Calculated properties

Compound & Case & Method & Remark & top zone-centre optical mode [cm-1] & expt. \\
\hline
cinnabar-type HgTe & +0.5% biaxial strain parallel to (0001) & DFT (r2SCAN) & without LO-TO splitting & 178 & HgTe (zinc blende, F-43m): highest zone-centre phonon = 116 cm⁻¹ (film, 1.5 K, resonant Raman scattering) \\